Calculated properties

PBE+D3(BJ) run on PtSeTe in P3m1 finished: atomic volume = 21.8 Å3/atom
DFT (PBE) run on ordered Zr₀.₇₅Ti₀.₂₅Mn₂ in P3m1 finished: atomic volume = 13.9 Å3/atom
PET-OMAD-S (machine-learned potential) run on VSi₅C₆ in P4̄m2, +2.25% uniaxial strain along [001] finished: atomic volume = 10.6 Å3/atom
SevenNet-0 (machine-learned potential) run on ordered Sn₀.₅Si₀.₂₅Ge₀.₂₅O₂ in Cmmm finished: atomic volume = 10.7 Å3/atom
DFT (LDA) run on TaW in Cmmm finished: atomic volume = 16.1 Å3/atom
DFT (PBEsol) run on alpha-cristobalite silicon dioxide in P4₁2₁2, +1% biaxial strain in the (100) plane finished: atomic volume = 15.3 Å3/atom [measured: unstrained SiO2 (P41212): volume 14.40 Å³/atom (338 K, diffraction)]
PBE+D3(BJ) run on ordered Sn₀.₂₅Ge₀.₇₅ in R3m, +1% biaxial strain in the (11-20) plane finished: atomic volume = 26.7 Å3/atom
PET-OMat-S (machine-learned potential) run on alpha-manganese(II) telluride, -3% biaxial strain in the (0001) plane (remark: doubtful: it relaxed to a cell whose proportions differ from the given one's by over 8%) finished: atomic volume = 22.7 Å3/atom [measured: unstrained MnTe (P63/mmc): volume 25.25 Å³/atom (diffraction)]
DFT (PBEsol) run on MgSc2SnO6 in Imm2 finished: atomic volume = 11.9 Å3/atom
rVV10 run on PbSi₃C₃Sn in P3m1 finished: atomic volume = 15.6 Å3/atom
optB88-vdW run on TaPtS₄ in P2/m, at 6 GPa finished: atomic volume = 18.1 Å3/atom
AM05 run on Hf2Ti7 in Amm2, +2% uniaxial strain along [100] finished: atomic volume = 17.8 Å3/atom
PET-MAD-S 1.6 (machine-learned potential) run on ordered Ga₀.₅Al₀.₅N in R3̄m finished: atomic volume = 8.8 Å3/atom
DFT (PBE) run on NbWCN in P3m1 finished: atomic volume = 10.9 Å3/atom
SevenNet-l3i5 (machine-learned potential) run on NiAl in R-3m, +1.5% biaxial strain in the (0001) plane finished: atomic volume = 12.8 Å3/atom [measured: unstrained NiAl (Pm-3m): volume 11.96 Å³/atom (diffraction)]
DFT (PBE) run on InGaO₃ in P6₃/mmc finished: atomic volume = 12.0 Å3/atom [measured: volume 11.42 Å³/atom (diffraction)]
DFT (PBE) run on Ni₃Sn₄ in C2/m finished: atomic volume = 18.4 Å3/atom [measured: volume 17.86 Å³/atom (diffraction)]
LAK run on ordered HfGe₀.₅Si₀.₅O₄ in I4̄m2 finished: atomic volume = 11.3 Å3/atom
DFT (LDA) run on thallous chloride in Fm3̄m finished: atomic volume = 30.2 Å3/atom [measured: TlCl (Pm-3m): volume 29.68 Å³/atom (diffraction)]
PET-MAD-S 1.6 (machine-learned potential) run on Sc₅BN₆ in P3m1 finished: atomic volume = 13.1 Å3/atom
PBE+D3(BJ) run on gallium monosulfide in R3m finished: atomic volume = 21.7 Å3/atom [measured: GaS (P63/mmc): volume 21.57 Å³/atom (diffraction)]
PET-OMAD-S (machine-learned potential) run on ordered Ba₀.₅Sr₀.₅TiO₃ in Pm, +3% uniaxial strain along [100] finished: atomic volume = 12.4 Å3/atom
DFT (LDA) run on La₃ScGe₃ in P6̄m2, at 4.5 GPa finished: atomic volume = 25.1 Å3/atom
DFT (PBEsol) run on Au3Pd2Cu2Al2 in P3m1, +1.5% uniaxial strain along [0001] finished: atomic volume = 14.9 Å3/atom
DFT (PBE) run on AgCuAl₂ in P6̄m2 finished: atomic volume = 15.4 Å3/atom
DFT (LDA) run on orthorhombic indium(II) sulfide finished: atomic volume = 22.0 Å3/atom [measured: volume 23.29 Å³/atom (diffraction)]
DFT (r2SCAN) run on B2 RuAl in Pm-3m finished: atomic volume = 13.3 Å3/atom [measured: volume 13.39 Å³/atom (diffraction)]
SevenNet-l3i5 (machine-learned potential) run on InCu3O2 in R-3m finished: atomic volume = 15.5 Å3/atom
MEAM (force field) run on Ni₃Pd in Fm3̄m, at 7.5 GPa finished: atomic volume = 11.6 Å3/atom
SCAN run on elemental iron in Fm3̄m finished: atomic volume = 9.8 Å3/atom [measured: Fe (Im-3m): volume 11.70 Å³/atom (8 K, diffraction)]
DFT (PBEsol) run on In₃AgSn in Cm finished: atomic volume = 23.8 Å3/atom
CHGNet 0.3.0 (machine-learned potential) run on NiRu in R-3m, +2.4% biaxial strain in the (0001) plane finished: atomic volume = 13.0 Å3/atom